Simulation summary

TASK predicts that the O$_{N}$ defect (next to 3 In and 1 Y) in InYAl$_{2}$N$_{4}$ [P3m1] (doped with 25% oxygen, biaxially strained by +3% in the ordered crystal's own (0001) plane) has a computed widest gap near the Fermi level of 0.757 eV and a computed gap between filled and empty levels of 0.000 eV.
B3LYP gives Hg5Zn2Se7 [P1] a computed widest gap near the Fermi level of 0.671 eV and a computed gap between filled and empty levels of 0.671 eV.
PBE0-1/3 gives RbFeO$_{6}$I [P312] a computed widest gap near the Fermi level of 4.846 eV, a computed gap between filled and empty levels of 4.846 eV and a largest spin moment on one atom of 1.956 μB.
Experiment gives undoped SiC (2H, P63mc) a band gap of 3.33 eV (indirect). hybrid DFT (HSE06) predicts that the Se$_{C}$ defect in 2H-SiC [P6$_{3}$mc] (1/36 substitution) (remark: doubtful: the moment doesn't fit the electron count, so bands are partly filled on this k-mesh) has a computed widest gap near the Fermi level of 2.563 eV, a computed gap between filled and empty levels of 0.000 eV, a net spin moment of the cell of 1 μB and a largest spin moment on one atom of 0.048 μB.
r2SCAN+D4 gives HgB$_{2}$C$_{8}$N$_{8}$ [P$\bar{3}$m1] a computed widest gap near the Fermi level of 5.050 eV and a computed gap between filled and empty levels of 5.050 eV.
HSEsol gives the Va$_{Mg}^{0}$ defect (site 2 of 2) in MgS [Pmmn] (72-atom simulation cell) a computed widest gap near the Fermi level of 3.083 eV, a net spin moment of the cell of 2 μB and a largest spin moment on one atom of 0.484 μB.
hybrid DFT (HSE06) gives P substituting for N (site 3 of 3) in Ca2LaTaN4 [Pmn21] (1 in 16) a computed widest gap near the Fermi level of 3.015 eV and a computed gap between filled and empty levels of 3.015 eV.
In experiments on In0.75Ga0.25As (alloy, F-43m), the band gap is 0.57 eV (12 K, band-to-band photoluminescence peak). HSEsol gives famatinite-type In$_{3}$GaAs$_{4}$ a computed widest gap near the Fermi level of 0.437 eV and a computed gap between filled and empty levels of 0.437 eV.
HISS predicts that Ba substituting for La in KLaTi2O6 [Imm2] (1 in 4) (remark: doubtful: the cells may be in different spin or electronic states, so their differences needn't come from the stated change) has a computed widest gap near the Fermi level of 3.944 eV.
CAM-B3LYP gives a neutral Sr vacancy (23-fold site) in Sr3VSi2O8 [P-3m1] (42-atom cell) (remark: doubtful: the run may have ended in a false, metastable or unconverged electronic or spin state) a computed widest gap near the Fermi level of 3.263 eV, a computed gap between filled and empty levels of 1.591 eV and a largest spin moment on one atom of 1.913 μB.
PBE0 predicts that the Si$_{Ge}$ defect (5-fold site) in orthorhombic CaGe$_{2}$O$_{5}$ (1/8 substitution) has a computed widest gap near the Fermi level of 5.663 eV and a computed gap between filled and empty levels of 5.663 eV.
DD-RSH-CAM predicts that the Ga$_{Ge}$ defect (site 2 of 2) in Ge$_{2}$ZrTiO$_{6}$ [R3m] (1/6 substitution) has a computed widest gap near the Fermi level of 2.025 eV, a computed gap between filled and empty levels of 2.025 eV, a net spin moment of the cell of 1 μB and a largest spin moment on one atom of 0.443 μB.
vdW-DF2 gives RbLiPbCl6 [P312] a computed widest gap near the Fermi level of 4.390 eV and a computed gap between filled and empty levels of 1.550 eV.
hybrid DFT (HSE06) gives HgZn$_{5}$S$_{4}$Te$_{2}$ [R3] a computed widest gap near the Fermi level of 1.550 eV and a computed gap between filled and empty levels of 1.550 eV.
DFT (PBEsol) gives the Ga$_{Hg}$ defect in RbNaHg$_{2}$Br$_{6}$ [R$\bar{3}$] (1/8 substitution) a computed widest gap near the Fermi level of 1.662 eV and a computed gap between filled and empty levels of 0.195 eV.
r2SCAN0 predicts that TiSnS$_{4}$ [P3m1] has a computed widest gap near the Fermi level of 2.145 eV and a computed gap between filled and empty levels of 2.145 eV.